Computed values

DFT (LDA) run on TiAl4 (C2/m) finished: density of states within about 0.2 eV of the Fermi energy = 0.487 states/eV per atom
DFT (PBEsol) run on hafnium tantalum carbide (Hf₂TaC₃) (C2/m), (100) face, t_film = 6.8 Å (remark: doubtful: the k-mesh, or the interpolation on it, may be too coarse) finished: density of states within about 0.2 eV of the Fermi energy = 0.242 states/eV per atom
MACE-MPA-0 (machine-learned potential) run on silver copper iodide (AgCuI₂) (P3m1), (112̄0) face, t_film = 8.6 Å finished: surface formation energy = 0.0 J m-2
hybrid DFT (HSE06) run on tungsten molybdenum silicide (W₂MoSi₆) (C222) finished: calculated bandgap = 0.3 eV
PW91 run on Pd (Fm-3m), (111) surface, 8.9 Å film finished: electron work function = 5.3 eV [experiment: work function = 5.68 eV (single crystal, (111) face, photoelectron threshold yield in ultrahigh vacuum)]
DFT (PBEsol) run on TiSiC2 (R3m), (11-20) surface, 9.5 Å film finished: E_vac − E_VBM = 4.3 eV
DFT (PBEsol) run on ordered W₀.₂₅Mo₀.₇₅N (P3̄m1), Ru on the Mo site (Ru_Mo) (site 2 of 2), 1 in every 12 substituted finished: substitution energy = 2.0 eV
SevenNet-l3i5 (machine-learned potential) run on PbSbAsO₆ (P3̄1c) finished: modulus of rigidity (Hill average) = 45.17 GPa, isotropic Young's modulus in the Voigt–Reuss–Hill (VRH) scheme = 117.7 GPa, highest Γ-point phonon frequency of the simulation cell = 678.8 cm⁻¹, Hill-averaged Poisson ratio = 0.302, isotropic aggregate VP = 4.965 km/s, aggregate shear-wave velocity VS = 2.643 km/s
DFT (LDA) run on ordered Hf₀.₅Zr₀.₅O₂ (P4̄m2), neutral vacancy on the Zr sublattice (V_Zr), 24-atom supercell at +2.4% (001) epitaxial strain finished: calculated largest spacing between adjacent energy levels near the Fermi level = 3.453 eV, calculated HOMO-LUMO energy gap ΔEHL = 0.066 eV
DFT (PBEsol) run on ordered Mg₀.₂₅Zn₀.₇₅O (P3m1), neutral Mg self-interstitial (Mgᵢ), 32-atom supercell at -2% (0001) epitaxial strain finished: maximum atomic displacement in the host lattice = 1.632 Å
HSE06@PBE run on PbSnI6 (R3) finished: calculated bandgap = 1.3 eV
PET-OMat-S (machine-learned potential) run on Ga2AsI (Cm) (remark: doubtful: it includes the strain energy of another functional's geometry) finished: heat of formation = -0.2 eV atom⁻¹
DFT (PBEsol) run on GeTi3O8 (Immm), neutral Ti vacancy (site 1 of 2), 36-atom cell finished: average outward displacement of the defect's nearest neighbors = 0.149 Å, maximum atomic displacement in the host lattice = 0.207 Å
AM05 run on MnZn4Se5 (R3m), (11-20) surface, 4.1 Å film finished: max. atomic spin moment ms = 4.657 Bohr magnetons
SevenNet-0 (machine-learned potential) run on CrB-type VB (Cmcm), (001) surface, 10.4 Å film finished: surface formation energy = 3.3 J m-2
PBE+D3(BJ) run on tungsten molybdenum selenide (WMo₂Se₆) (Cm), nanosheet, 1 monolayer finished: mean nearest-neighbour distance = 2.532 Å, vertical height h between the lowest and highest atoms = 3.363 Å, lattice parameter a = 3.285 Å, lattice constant b = 17.07 Å
DFT (PBEsol) run on potassium rubidium chromium fluoride (KRbCrF₆) (F4̄3m) (remark: doubtful) finished: average nearest-neighbor distance around Rb (CN = 12) = 2.955 Å, average nearest-neighbor distance around K (CN = 12) = 2.955 Å
DFT (r2SCAN) run on VTeSe, Ta on the vanadium site (Ta_V) in a sheet, 25% Ta doping finished: density of states within about 0.4 eV of the Fermi energy = 0.227 states/eV per atom, DOS spin polarization near EF = -15.00 %, total spin moment per cell = 3.976 Bohr magnetons, max. atomic spin moment ms = 1.190 Bohr magnetons
DFT (PBEsol) run on calcium tin germanide (Ca₂SnGe₂) (P4/mbm), neutral Sn-on-Ca antisite (Sn_Ca), 30 atoms/cell finished: density of states within about 0.4 eV of the Fermi energy = 0.406 states/eV per atom
DFT (PBEsol) run on hafnium zirconium titanium oxide (HfZr₂TiO₈) (P2), N on the O site (N_O) (site 2 of 4), 1 in every 32 substituted finished: substitution energy = 5.6 eV
DFT (PBE) run on Pt-Sn compound PtSn₄ (Ccce), (001) face, t_film = 9.6 Å finished: density of states within about 0.2 eV of the Fermi energy = 0.537 states/eV per atom
DFT (PBE) run on NaBeAs (P63/mmc), (11-20) surface, 7.6 Å film finished: calculated bandgap = 1.6 eV
HSE06@PBE run on lithium tetrabromoaluminate (LiAlBr₄) (Cmmm), (100) face, t_film = 16.8 Å finished: E_vac − E_VBM = 7.0 eV
DFT (r2SCAN) run on GeCrTe₃ (R3̄), nanosheet, 1 monolayer finished: electron affinity (EA) = 4.5 eV